Simulation summary

BaO6PbSn2 [#146] / an optimally tuned hybrid (PBE-based) / tuned short-range exact-exchange admixture 22.5 % / spread of the Wannier function used for tuning 1.17 Å²
Te3Se [C2] / r2SCAN+rVV10 / D_calc 5.96 g/cc / decomposition energy ΔEd (compound minus competing phases) 1 meV/atom / cohesive energy (E_coh) 2.57 eV atom⁻¹
Ba2AsF [R-3m] / DFT-r2SCAN / formation energy per atom -2.27 eV atom⁻¹
Ca3Ge2Hf2Mo3O20 [#15] / MPB, on r2SCAN with the gap of HSE06 / shortest anomalous-dispersion wavelength λ_min of a waveguide 589 nm
AgBaLuTe3 [#63] / DFT-r2SCAN / compression modulus 39 GPa
Cs5SiBiAs2 [Pnma], temperature: 300 / DFT-r2SCAN / maximum directional lattice thermal conductivity at 300 K from the Boltzmann transport equation with r2SCAN 0.30 W/(m·K) / mean κ_lat at 300 K with no phonon–isotope scattering (r2SCAN phonon BTE) 0.26 W/(m·K) / proportion of heat-carrying phonon scattering due to four-phonon interactions in an r2SCAN BTE calculation at 300 K 13.9 % / phonon mean-free-path at a normalised accumulated thermal conductivity of 0.5 at 300 K (Peierls–Boltzmann equation, r²SCAN) 8.1 nm / r2SCAN phonon thermal conductivity in the a direction at 300 K from Boltzmann transport theory 0.25 W/(m·K) / BTE-calculated b-direction phonon thermal conductivity κph at 300 K in r2SCAN 0.30 W/(m·K)
Na2Nb6O24TiTl12 [#12] / DFT-HSE06 / calculated smallest direct gap 3.32 eV / calculated SOC-corrected band gap 3.23 eV / D_calc 5.93 g/cc / decomposition energy ΔEd (compound minus competing phases) 32 meV/atom
Cs4OI2 [I4/mmm] / r2SCAN+rVV10 / formation energy per atom -1.55 eV atom⁻¹
FNi2O4V [#14], temperature: 300 / r2SCAN+U (remark: without scattering by spins) / lattice thermal conductivity along the most conductive direction at 300 K (BTE, r2SCAN+U) 7.90 W/(m·K) / r2SCAN+U BTE mean phonon thermal conductivity at 300 K neglecting phonon-isotope scattering 6.45 W/(m·K) / lattice thermal conductivity along the a axis at 300 K from the Boltzmann transport equation with r2SCAN+U 6.18 W/(m·K) / κ_lat,b (300 K, BTE, r²SCAN+U) 5.17 W/(m·K) / κL along c at 300 K (r2SCAN+U, phonon BTE) 7.48 W/(m·K)
CmVO4 [I41/a] / Boltzmann equation in r2SCAN+U (remark: without scattering by spins) / ratio of κph along the most conductive direction to that along the least conductive (300 K, Boltzmann equation, r²SCAN+U) 1.25 / κ_lat along the lowest-conductivity axis (T = 300 K, BTE, r²SCAN+U) 5.04 W/(m·K) / r2SCAN+U direction-averaged lattice thermal conductivity κL at 300 K 5.89 W/(m·K)
cubic BiK3 / r2SCAN+rVV10, quasi-harmonic to first order / direction-averaged linear expansion coefficient αL(300 K) computed with the r2SCAN functional 46.9 ppm/K / average Grüneisen parameter at 300 K (r2SCAN) 1.87 / isochoric temperature derivative of pressure at 300 K from r2SCAN 1.96 MPa/K
B4Mn [#71] / DFT-r2SCAN / compression modulus 284 GPa [experiment: B4Mn (monoclinic, Peierls-distorted, P21/c): bulk modulus = 254 GPa (synchrotron powder X-ray diffraction in diamond anvil cell)]
BeGa2O4 [Pnma] / DFT-HSE06 / largest principal value of the lattice thermal conductivity tensor at 300 K (HSE06, phonon BTE) 13.41 W/(m·K)
BaFTe [#129], (111) slab / DFT-r2SCAN / surface energy per unit area 0.20 J/m2
Al2IrW4 [#139] / SCAN / formation energy per atom -0.29 eV atom⁻¹
AlLu3O9SiSr [#14] / DFT-HSE06 / calculated band gap 5.83 eV
(NO)F·3HF [#9], (22-1) slab / r2SCAN+rVV10 / surface energy per unit area 0.30 J/m2
HfS3Sn [#14] / G0W0 from r2SCAN (with r2SCAN's spin-orbit coupling added) / calculated G0W0+SOC direct band gap 2.09 eV / calculated difference between the direct and fundamental band gaps (G0W0+SOC) 0.00 eV
BaBe4O26PbSr6Ti7 [#1] / DFT-HSE06 / calculated smallest direct gap 3.45 eV / calculated SOC-corrected band gap 3.24 eV
B2C2Y [#140] / DFT-r2SCAN / magnetic moment per atom 0.00 μ_B/atom
Bi2SnSr [#123] / DFT-r2SCAN / calculated band gap 0.00 eV
6H-GaN [P63mc] / DFT-r2SCAN / D_calc 6.11 g/cc / decomposition energy ΔEd (compound minus competing phases) -641 meV/atom / cohesive energy (E_coh) 4.46 eV atom⁻¹ [experiment: GaN (wurtzite, P63mc): density = 6.085 g/cm³, cohesive energy = 4.48 eV per atom]
CN4Si2 [#9] / DFT-HSE06 / calculated smallest direct gap 6.03 eV
BiF6NO2 [#65] / the Bethe-Salpeter equation for an X-ray absorption spectrum (on r2SCAN's bands) / BSE-calculated cross-section σ at the first peak of the oxygen K-edge NEXAFS spectrum 7.66 Mb